Crystal  Symmetry  Case  Method  Remark  Result  measured
NaLaZr₂O₆  R3  -  r2SCAN  -  theoretical minimum direct band gap 4.556 eV  -
uranyl chloride  R3̄m  -  DD-RSH-CAM  -  theoretical minimum direct band gap 5.835 eV  -
thallium lead iodide  Cmcm  +1.2% biaxial strain parallel to (001)  r2SCAN  -  theoretical minimum direct band gap 2.490 eV  unstrained TlPbI3 (Cmcm): band gap 2.3 eV
BaCa₄Te₃Se₂  Cm  -  HSE06  -  theoretical minimum direct band gap 2.817 eV; hole effective mass m_h* harmonically averaged over directions 0.394 m0  -
Mg2Al2Se5  P-3m1  -  TM  -  theoretical minimum direct band gap 1.642 eV  -
Li₂PdSe₂  Cmc2₁  -  HSE06  -  theoretical minimum direct band gap 2.044 eV  -
C8H8N2S2  C2/c  at 3 GPa  r2SCAN+D3(BJ)  -  theoretical minimum direct band gap 1.412 eV  -
Bi₄STe₅  Cm  shear strain of +1.5% between the [010] and [001] directions  HSEsol  -  theoretical minimum direct band gap 0.809 eV  -
CaZrSi2O7  C2  -  HSE06  -  theoretical minimum direct band gap 6.652 eV  -
wurtzite zinc telluride  P6₃mc  -2.4% biaxial strain parallel to (101̄0)  r2SCAN  -  theoretical minimum direct band gap 1.732 eV  ZnTe (P63mc): band gap 2.3 eV (nanostructure, micro-photoluminescence of single nanowires at room temperature)
C₂H₆Se₆  P2₁/c  P = 2 GPa  PBE0  doubtful  theoretical minimum direct band gap 1.151 eV  -
CN₂OSe₂  P2₁2₁2₁  P = 1 GPa  HSE06+D3(BJ)  -  theoretical minimum direct band gap 2.276 eV  -